Simulation summary

## AgCo₄Ni₃ [P3m1, No. 156], (0001) plane strained biaxially by -2.25%
PBEsol+DMFT results
calculated energy gap: 0.0 eV

## LiRuS₃ [R3̄, No. 148]
mBJ results
calculated energy gap: 0.0 eV

## YSi₂ [Fm3̄m, No. 225]
HSE06 hybrid DFT results
calculated energy gap: 0.0 eV
experiment: YSi2 (phase not stated): band gap 0 eV (metallic, no gap)

## C₈H₁₂P₄ [P1̄, No. 2]
B1WC results
calculated energy gap: 3.1 eV

## Pb2GeTe3 [Immm], on the lattice of Sn2GeTe3
SOGGA results
remark: doubtful: the gap is so narrow that the bands may be crossed or inverted
calculated energy gap: 0.1 eV

## Sb4N6Se [Pnnm]
DD-r2SCANH results
calculated energy gap: 1.4 eV

## Ag₂MnGaSe₄ [Aem2, No. 39]
HSE06 hybrid DFT results
calculated energy gap: 0.0 eV

## C₄H₆Cl₁₀Ge₄ [P1̄, No. 2], uniaxial strain ε = +1% along [010]
r2SCAN+D3(BJ)-ATM results
calculated energy gap: 4.4 eV

## PbSb2O6 [P-31m]
HSE06 hybrid DFT results
calculated energy gap: 3.4 eV
experiment: band gap 3.54 eV (powder, UV-vis diffuse reflectance)

## Li₈In [I4/mmm, No. 139], cell parameters taken from Li₈Ag
AM05 results
calculated energy gap: 0.0 eV

## KRb5Au2Br4 [C2/m]
r2SCAN meta-GGA results
calculated energy gap: 3.7 eV

## ZrPd₂Co [P4/mmm, No. 123]
DFT (PBEsol) results
calculated energy gap: 0.0 eV

## Ru5Co3 [Im-3m]
AM05 results
calculated energy gap: 0.0 eV

## LaMn₂Sn₂ [I4/mmm, No. 139]
SCAN+rVV10 results
calculated energy gap: 0.0 eV

## NaYO₂ [R3̄m, No. 166]
GW (G₀W₀@PBEsol) results
calculated energy gap: 6.3 eV

## Zn₂SnSe₄ [I4̄2m, No. 121]
GW (G₀W₀@HSE06) results
calculated energy gap: 2.2 eV

## Fr₂HfCl₆ [P3̄m1, No. 164]
HSE06 hybrid DFT results
calculated energy gap: 5.6 eV

## W₆CoPtNi₄ [Amm2, No. 38], -4.5% (100) biaxial strain, out-of-plane dimension fixed
DFT (PBEsol) results
calculated energy gap: 0.0 eV

## La2YIn3S6 [C2/m], +1.5% biaxial strain in the (010) plane
HSE06 hybrid DFT results
calculated energy gap: 2.1 eV

## Ba₃MgTa₂O₉ [P3̄m1, No. 164], external pressure of 3 GPa
HISS results
calculated energy gap: 5.8 eV

## LaHgPb [P6₃mc, No. 186], cell parameters taken from EuHgPb
HSE06 hybrid DFT results
calculated energy gap: 0.0 eV

## Ag₂CdSnSe₂Te₂ [C2, No. 5]
DFT-LDA results
remark: doubtful: the gap is so narrow that the bands may be crossed or inverted
calculated energy gap: 0.0 eV

## Sr₂UZnO₆ [Fm3̄m, No. 225]
PBEsol0 results
calculated energy gap: 4.3 eV

## AlCuS₂ [R3̄m, No. 166], cell parameters taken from ScCuS₂
B1WC results
calculated energy gap: 2.7 eV
experiment: unstrained AlCuS2 (chalcopyrite, I-42d): band gap 3.5 eV (298 K)